First-principles data

a (001)-oriented Ge$_2$Si surface in C2/c, no. 15 (12.9 Å thick hydrogen-passivated film) was studied in DFT (r2SCAN), where its slab thickness between the outermost non-H nuclei equals 10.42 Å and its minimum interatomic distance excluding H atoms equals 2.345 Å. Within PBE+rVV10L, a (010) film of AlIn$_2$ScN$_4$ (thickness ≈ 8 Å, indices referred to the ordered cell) is found to have a theoretical energy gap of 1.17 eV. Silver substituting for sodium (Ag$_{\mathrm{Na}}$) in Al$_2$LiNaO$_4$ in C2/m, no. 12 (substituted fraction x = 1/4) was studied in DFT-PBEsol, where its cell length a equals 10.40 Å, its b-axis length equals 2.852 Å, its unit-cell parameter c equals 4.949 Å, its average distance from the dopant site to its 6 nearest neighbors equals 2.334 Å and its relative change in volume per atom equals 2.541 %. Within DFT-PBE, Sn$_2$Hf$_4$SiGeO$_{16}$ in P$\bar{4}$m2, no. 115 is found to have an electron band mass of 0.47 m0. Within DFT (LDA), alpha-TiCl3 in R-3 is found to have a V/N of 20.5 A^3/atom. In experiments on it, the volume is 24.04 Å³/atom (diffraction). Within DFT-PBEsol, neutral hydrogen in an interstitial position (H$_{\mathrm{i}}$) in Al$_2$SiO$_5$ in Cmcm, no. 63 (periodic cell with 48 atoms) is found to have a theoretical largest energy gap near the Fermi level of 5.399 eV and a theoretical gap between the highest occupied and lowest unoccupied levels of 0.000 eV. Experiment gives undoped Al2SiO5 (Pnma) a band gap of 9.1 eV (single crystal, XPS valence edge plus core-level electron energy loss onset). ordered PbS$_{0.5}$Se$_{0.5}$ in P4/mmm, no. 123 was studied in DFT-PBE, where its theoretical direct gap E$_g$,dir equals 0.364 eV. When PbS0.5Se0.5 (alloy, Fm-3m) is measured, the band gap is 0.33 eV (300 K). A (100) film of MgW (about 12 Å thick, with Zn for the outermost Mg) was studied in DFT-PBE, where its average DOS within approximately ±0.2 eV of the Fermi level equals 0.701 states/eV per atom. Zinc substituting for silicon (Zn$_{\mathrm{Si}}$) (next to 1 Mo, 5 Si and 4 W) in MoW$_2$Si$_6$ in Immm, no. 71 (substituted fraction x = 1/18) was studied in DFT-PBE, where its substitutional energy equals 1.15 eV. Within PET-OMat-S (machine-learned potential), PdNiGeSi in Pm, no. 6 is found to have a B$_0$ of 136 GPa. Within HSEsol, a sheet of H$_2$CrO$_2$ in Cmc2$_1$, no. 36 (2 layers thick) (remark: not the ground state) is found to have an EA of 1.49 eV. Sn$_2$TiKO$_6$ in Amm2, no. 38 was studied in DFT (LDA) (remark: doubtful: it includes the strain energy of another functional's geometry), where its heat of formation equals -2.07 eV/atom. pyrochlore Bi2Sn2O7 in Fd-3m was studied in SevenNet-l3i5+D3(BJ) (machine-learned potential), where its V/N equals 13.9 A^3/atom. Within DFT-PBE, a (110)-oriented B2 AlPd surface in Pm$\bar{3}$m, no. 221 (10.9 Å thick film) is found to have an average DOS within approximately ±0.2 eV of the Fermi level of 0.364 states/eV per atom. Within DFT (r2SCAN), a (11$\bar{2}$0)-oriented ordered AlP$_{0.5}$Sb$_{0.5}$ surface in P3m1, no. 156 (10.2 Å thick film) is found to have an E$_{surf}$ of 0.56 J/m². a (100)-oriented ordered Cd$_{0.8}$Zn$_{0.2}$Te surface in Imm2, no. 44 (4.6 Å thick film) was studied in DFT-PBE, where its E$_{surf}$ equals 0.16 J/m². Within DFT-PBE, a sheet of ordered W$_{0.5}$Mo$_{0.5}$Te$_2$ in Pmma, no. 51 (2 layers thick) is found to have a theoretical direct gap E$_g$,dir of 1.011 eV. a (100)-oriented ordered Hf$_{0.5}$Ti$_{0.5}$Si surface in Pmn2$_1$, no. 31 (3.7 Å thick film) was studied in PW91 (remark: doubtful: it includes the strain energy of another functional's geometry), where its E$_{surf}$ equals 1.88 J/m². Within DFT (r2SCAN), the neutral nitrogen self-interstitial (N$_{\mathrm{i}}$) in SnGe$_3$Si$_2$N$_8$ in Pm, no. 6 (28-atom cell, μ$_i$ = μ$_i$(pure element)) is found to have an E$_{form}$ of 4.40 eV. Within HSE06@PBE, a (010)-oriented Os$_2$P$_2$NCl surface in Pc, no. 7 (5.6 Å thick film) is found to have an IP of 5.32 eV. The neutral carbon vacancy (V$_{\mathrm{C}}$) (2-fold site) in Ga$_4$C in R$\bar{3}$m, no. 166 (periodic cell with 30 atoms) was studied in DFT-PBE, where its average outward movement of the atoms coordinating the defect site equals 0.911 Å and its largest atomic shift in the host crystal equals 0.911 Å. Within hybrid DFT (HSE06), a (010)-oriented KHS surface in P2$_1$/m, no. 11 (9.7 Å thick film) is found to have an EA of 1.48 eV. a (11$\bar{2}$0)-oriented NiCo surface in P$\bar{6}$m2, no. 187 (4.9 Å thick film) was studied in DFT-PBEsol, where its E$_{surf}$ equals 2.90 J/m². Within DFT (r2SCAN), the (001) surface of Pt in Fm-3m (15.9 Å film) is found to have an average DOS within approximately ±0.2 eV of the Fermi level of 1.871 states/eV per atom.